{"compound": "orthorhombic CaNbO₂N", "space_group": "Pmc2₁", "method": "DFT (r2SCAN)", "total magnetic moment per atom [Bohr magnetons per atom]": 0.00}
{"compound": "tetragonal CuCd₂InSe₄", "space_group": "I-42m", "method": "hybrid DFT (HSE06)", "calculated Eg (direct) [eV]": 1.04, "expt.": "CuCd2InSe4 (alloy, F-43m): band gap 1.05 eV"}
{"compound": "orthorhombic BaZn₃O₄", "space_group": "Cmc2₁", "method": "DFT (r2SCAN)", "modulus of elasticity in shear [GPa]": 41, "elastic modulus (E) [GPa]": 108}
{"compound": "monoclinic Ag₂BiInS₄", "space_group": "P2/c", "method": "DFT (r2SCAN)", "total magnetic moment per atom [Bohr magnetons per atom]": 0.00}
{"compound": "orthorhombic Ca₂N", "space_group": "Pbcn", "method": "r2SCAN+rVV10", "volume [A^3/atom]": 20.8, "expt.": "Ca2N (R-3m): volume 24.02 Å³/atom (298 K, diffraction)"}
{"compound": "chalcopyrite CuInSe₂", "space_group": "I-42d", "method": "hybrid DFT (HSE06)", "calculated E_gap [eV]": 0.75, "expt.": "band gap 1.04 eV (chalcopyrite, single crystal, 300 K, spectroscopic ellipsometry)"}
{"compound": "B-V₂O₅", "system": "temperature: 300", "method": "r2SCAN+rVV10", "lattice thermal conductivity κL in the c direction at room temperature from the phonon BTE with the r2SCAN functional [W/m-K]": 7.06, "expt.": "V2O5 (Pmmn): thermal conductivity 4.4 W/(m K) (298 K)"}
{"compound": "hexagonal Nb₃AlC₂", "space_group": "P6₃/mmc", "method": "DFT (r2SCAN)", "volumetric mass density [g cm⁻³]": 6.79, "energy relative to competing phases [meV/atom]": 0, "cohesive energy [eV per atom]": 6.99, "DOS at the Fermi level [per eV per atom]": 0.24}
{"compound": "tetragonal MnGe₂O₆", "space_group": "P4₂/mnm", "system": "temperature: 300", "method": "Boltzmann equation in r2SCAN", "remark": "without scattering by spins", "average lattice thermal conductivity at room temperature from the Boltzmann transport equation with r2SCAN [W/m-K]": 35.68, "κ_lat along the lowest-conductivity axis (T = 300 K, r²SCAN) [W/m-K]": 31.5, "r2SCAN Boltzmann-transport lattice thermal conductivity anisotropy (highest/lowest direction) at room temperature": 1.39}
{"compound": "monoclinic Li₃Cr(PO₄)₂", "space_group": "C2/m", "method": "r2SCAN+U", "site magnetic moment (max.) [μ_B]": 2.45, "magnetisation μ0M [T]": 0.00, "magnetic energy difference ΔE = E_other − EFM (lowest-energy other order) [meV per magnetic atom]": -2}
{"compound": "Mg2Mn3O8", "space_group": "C2/m", "method": "DFT (r2SCAN)", "heat of formation [eV per atom]": -2.35}
{"compound": "orthorhombic LiYSnTe₃", "space_group": "Imm2", "method": "r2SCAN+rVV10", "heat of formation [eV per atom]": -1.08}
{"compound": "rhombohedral In₂S₁₅", "space_group": "R3", "method": "hybrid DFT (HSE06)", "calculated Eg (direct) [eV]": 2.92, "volumetric mass density [g cm⁻³]": 2.24, "energy relative to competing phases [meV/atom]": 80}
{"compound": "orthorhombic VO₂F", "space_group": "Pmmn", "method": "r2SCAN+rVV10", "volume [A^3/atom]": 12.8}
{"compound": "tetragonal ZnMnS₂", "space_group": "P-4m2", "system": "temperature: 300", "method": "Boltzmann equation in r2SCAN", "remark": "without scattering by spins", "κl,avg at room temperature (r²SCAN) [W/m-K]": 22.8, "worst-direction phonon thermal conductivity kph at room temperature (Boltzmann transport, r2SCAN) [W/m-K]": 21.94, "r2SCAN Boltzmann-transport lattice thermal conductivity anisotropy (highest/lowest direction) at room temperature": 1.06}
{"compound": "monoclinic TaFe₂Ru₉Ga₂Al₄(0 0 1) surface", "space_group": "C2/m", "method": "DFT (r2SCAN)", "surface energy σ [J/m²]": 2.67}